monoclinic Co<sub>2</sub>Fe<sub>3</sub>Ti<sub>2</sub> (space group Cm, No. 8) by DFT (r2SCAN) (remark: doubtful) => total magnetic moment per atom 1.2 Bohr magnetons per atom
tetragonal FeCs<sub>2</sub>F<sub>5</sub> (space group P4/mmm, No. 123), constrained to the Rb<sub>2</sub>FeF<sub>5</sub> lattice by DFT (PBEsol) => total magnetic moment per atom 0.0 Bohr magnetons per atom
hexagonal Co<sub>2</sub>BaSi (space group P6<sub>3</sub>/mmc, No. 194), (0001) in-plane biaxial strain of -1.2% by HSE12 => total magnetic moment per atom 0.9 Bohr magnetons per atom
orthorhombic In<sub>2</sub>Ce (space group Cmmm, No. 65) by r2SCAN+SOC => total magnetic moment per atom 0.0 Bohr magnetons per atom
trigonal VMnInCl<sub>6</sub> (space group P312, No. 149) by DFT (r2SCAN) => total magnetic moment per atom 0.8 Bohr magnetons per atom
Fe2NiPd (space group P4/nmm) by DFT (r2SCAN) => total magnetic moment per atom 1.8 Bohr magnetons per atom
monoclinic Ni<sub>2</sub>Ag<sub>2</sub>TeO<sub>6</sub> (space group C2/m, No. 12) by DFT (PBEsol) => total magnetic moment per atom 0.4 Bohr magnetons per atom
CaCo2O3 (space group Cmmm) by BEEF-vdW => total magnetic moment per atom 0.6 Bohr magnetons per atom
orthorhombic FePdCo (space group Imm2, No. 44) by DFT (PBEsol) => total magnetic moment per atom 1.6 Bohr magnetons per atom
Fe2V2O7 (space group C2/c) by SOGGA => total magnetic moment per atom 0.7 Bohr magnetons per atom
cubic Co<sub>7</sub>W (space group Fm-3m, No. 225) by hybrid DFT (HSE06) => total magnetic moment per atom 1.7 Bohr magnetons per atom
AuCu3-type Sn<sub>3</sub>Gd by LDA (VWN) (remark: not the ground state) => total magnetic moment per atom 1.7 Bohr magnetons per atom
cubic PdPtFe<sub>4</sub> (space group F-43m, No. 216), +2% [001] uniaxial strain by DFT (PBEsol) => total magnetic moment per atom 1.7 Bohr magnetons per atom
hexagonal CuUGe (space group P-6m2, No. 187) by DFT (PBEsol) => total magnetic moment per atom 0.8 Bohr magnetons per atom
NdBiSbO4I (space group I4/mmm) by hybrid DFT (HSE06) => total magnetic moment per atom 0.4 Bohr magnetons per atom
tetragonal Ga<sub>2</sub>AgPt<sub>4</sub>Fe (space group P4/mmm, No. 123) by DFT (LDA) (remark: not the ground state) => total magnetic moment per atom 0.4 Bohr magnetons per atom
Fe5Co4Ni (space group P4/m) by DFT (PBEsol) => total magnetic moment per atom 2.1 Bohr magnetons per atom; vs experiment: Fe5Co4Ni (alloy, Im-3m): saturation moment per atom 2.126 μB (300 K, VSM saturation at room temperature)
tetragonal Ti<sub>4</sub>SrBa<sub>3</sub>O<sub>10</sub> (space group I4/mmm, No. 139) by r2SCAN+SOC => total magnetic moment per atom 0.0 Bohr magnetons per atom
tetragonal Ga<sub>2</sub>Co<sub>5</sub>Mn (space group I4/mmm, No. 139), (110) in-plane biaxial strain of +2% by DFT (r2SCAN) => total magnetic moment per atom 1.3 Bohr magnetons per atom
orthorhombic FeTa<sub>5</sub> (space group Cmmm, No. 65), ferromagnetic (110) sheets with alternating magnetization by DFT (PBEsol) => total magnetic moment per atom 0.0 Bohr magnetons per atom
Mn2Ag3Al (space group P4mm) by DFT (PBEsol) => total magnetic moment per atom 1.1 Bohr magnetons per atom
tetragonal RhCs<sub>2</sub>Cl<sub>4</sub>IBr (space group I4mm, No. 107) by DFT (PBEsol) => total magnetic moment per atom 0.1 Bohr magnetons per atom
SrFeAlSe4 (space group P4/nbm), at 3 GPa by rSCAN => total magnetic moment per atom 0.7 Bohr magnetons per atom
tetragonal MoFeS<sub>4</sub>Cl (space group P4/nmm, No. 129) by vdW-DF2 => total magnetic moment per atom 0.0 Bohr magnetons per atom
orthorhombic NiMg<sub>2</sub>CaSe<sub>4</sub> (space group Fmmm, No. 69) by DFT (PBEsol) (remark: doubtful: it relaxed to a cell whose proportions differ from the given one's by over 8%) => total magnetic moment per atom 0.0 Bohr magnetons per atom
tetragonal Co<sub>2</sub>RbSe<sub>2</sub> (space group I4/mmm, No. 139), constrained to the CsCo<sub>2</sub>Se<sub>2</sub> lattice by hybrid DFT (HSE06) => total magnetic moment per atom 1.0 Bohr magnetons per atom
TiMnCoGa (space group F-43m), -2.4% biaxial strain in the (001) plane by DFT (LDA) => total magnetic moment per atom 0.2 Bohr magnetons per atom
orthorhombic AgCoBa<sub>2</sub>N<sub>2</sub> (space group Pmmm, No. 47) by DFT (PBEsol) => total magnetic moment per atom 0.0 Bohr magnetons per atom
NbCrP (space group P-62m) by DFT (r2SCAN) => total magnetic moment per atom 0.0 Bohr magnetons per atom
cubic CoLaBa<sub>2</sub>O<sub>6</sub> (space group Fm-3m, No. 225) by GAM => total magnetic moment per atom 0.2 Bohr magnetons per atom
orthorhombic Pt<sub>3</sub>Pd<sub>2</sub>Co<sub>4</sub>Fe (space group Pmm2, No. 25), under 10 GPa pressure by DFT (PBEsol) => total magnetic moment per atom 1.2 Bohr magnetons per atom
tetragonal Ag<sub>4</sub>Ni<sub>2</sub>PtCo (space group I4mm, No. 107) by DFT (LDA) => total magnetic moment per atom 0.3 Bohr magnetons per atom